DFT results

formula  symmetry  system  observed  method  remark  result
Ni-Al compound NiAl5  C2/m  -  -  HSE06  -  near-Fermi-level density of states (DOS, window half-width ≈ 0.2 eV) 0.309 states/eV per atom
InGa2Te2Se  Cm  -  -  HSE06+D3(BJ)  -  calculated VBM–CBM gap 1.58 eV
LiAlSe2O8  C2/m  -  -  LDA  doubtful: it includes the strain energy of another functional's geometry  formation energy per atom -1.59 eV per atom
ScInGaN3 (scandium indium gallium nitride)  P3m1  at a pressure of 12 GPa  -  r2SCAN  -  volume strain εV -5.009 %
NaHf2N3 (sodium hafnium nitride)  P-3m1  ε_biax = +0.5% in the (0001) plane  -  HSE06  -  calculated lowest direct band-gap energy E_dir 3.691 eV; E_strained − E_unstrained 0.977 meV per atom; average in-plane stress (σxx + σyy)/2 (tensile > 0) 2.460 GPa
AuSb2 (gold antimonide)  Pnnm  -  AuSb2 (Pa-3): formation enthalpy = -19.5 kJ/mol (298 K)  SCAN+rVV10  -  formation energy per atom -0.16 eV per atom
Ag2CdGeSe3Te  Cm  -  -  HSE06  -  electron band mass 0.09 m_0
zinc-blende GaAs  -  shear strain of +0.75% between the [110] and [001] directions  unstrained GaAs (cubic, F-43m): band gap = 1.4 eV (298 K)  r2SCANh  -  calculated VBM–CBM gap 1.52 eV
WF3 (tungsten fluoride)  C2/m  ε_biax = +2.4% in the (001) plane  -  HISS  -  calculated VBM–CBM gap 1.32 eV
TaNbSiGe  Pmm2  -  -  HSE06  -  formation energy per atom -0.32 eV per atom
RbNa2AgSO  Pmn2_1  -  -  HSE06  -  transverse acoustic velocity vT in polycrystalline form 1.796 km/s; Debye temperature (elastic) 205.9 K
Cd5ZnTe6  P3m1  -  -  r2SCAN  -  calculated lowest direct band-gap energy E_dir 1.141 eV
CaIn2SnO6 (calcium indium tin oxide)  R3  at a pressure of 6 GPa  -  HSE06  -  lowest Γ-point phonon frequency excluding acoustic modes (imaginary reported as negative) 140.9 cm⁻¹
CaSnAs2O8  C2/m  -  -  PBEsol  -  electron band mass 0.44 m_0
CaCo2SiPb  I4mm  -  -  PBEsol  without LO-TO splitting  highest-frequency Γ mode without LO–TO splitting 416 cm⁻¹
Sb6S3Se2Te4  Cm  -  -  optB88-vdW  doubtful: the gap is so narrow that the bands may be inverted  hole eff. mass (directional harmonic avg.) 0.247 m_0
TiGaN2 (titanium gallium nitride)  P4/mmm  -  -  LDA  -  V/N 9.4 Å³/atom
V6SnGe  Pm-3  -  -  PBEsol+DMFT  -  largest long-lived d-shell local moment in the paramagnetic state 0.351 Bohr magnetons; largest instantaneous d-shell moment m_inst 1.922 Bohr magnetons; quasi-particle mass in units of the bare band mass 1.363
Zn3SSe2  P3m1  -  -  SOGGA  -  calculated VBM–CBM gap 1.39 eV
Zr2S3Te  P3m1  +1% (0001) biaxial strain, out-of-plane dimension fixed  -  r2SCAN+rVV10  -  near-Fermi-level density of states (DOS, window half-width ≈ 0.2 eV) 0.199 states/eV per atom; E_strained − E_unstrained 2.065 meV per atom; average in-plane stress (σxx + σyy)/2 (tensile > 0) 1.386 GPa
ZrGe2CuN  P4/mmm  -  -  PBEsol  -  formation energy per atom 0.01 eV per atom
TiB  Pnma  -  volume = 10.67 Å³/atom (diffraction)  r2SCAN  -  V/N 10.6 Å³/atom
In4AlP4As  Imm2  ε_biax = +1.5% in the (010) plane  -  PBEsol  -  V/N 25.3 Å³/atom
Zn5S3Te2  R3m  -  -  PBEsol  -  formation energy per atom -0.59 eV per atom
KSrRhH6  F-43m  +3% biaxial strain in the (110) plane  -  PBEsol  without LO-TO splitting  highest-frequency Γ mode without LO–TO splitting 1875 cm⁻¹
In5Ga2Sb3As4  R3m  -3.6% axial strain in the [0001] direction  -  CHGNet 0.3.0 (machine-learned potential)  -  E_strained − E_unstrained 2.296 meV per atom; stress along the uniaxial loading direction (positive for tension) -0.584 GPa
LiNa2BiBr6 (lithium sodium bismuth bromide)  R3  -  -  PBEsol+D3(BJ)  -  hole eff. mass (directional harmonic avg.) 2.715 m_0
La3SbBiAs  C2/c  at 2 GPa  -  HSE06  -  near-Fermi-level density of states (DOS, window half-width ≈ 0.4 eV) 0.105 states/eV per atom
LaSi2  P63mc  -  LaSi2 (I41/amd): resistivity = 236 μΩ cm (293 K)  r2SCAN  -  ρ(300 K) 30.0 uOhm cm
C2ClNO  P-1  at 6 GPa  -  r2SCAN+D3(BJ)  -  unit-cell edge length a 3.470 angstrom; b-axis length 6.163 angstrom; cell length c 6.378 angstrom; ρ_calc 2.289 g cm⁻³; mean nearest-neighbor separation 1.279 angstrom; distance from chlorine to the closest atom in its first coordination shell 1.712 angstrom
AgTeF6  Fm-3m  -  -  MS1  -  V/N 20.1 Å³/atom
MoP  P-6m2  -  volume = 14.35 Å³/atom (diffraction)  LDA  -  V/N 14.0 Å³/atom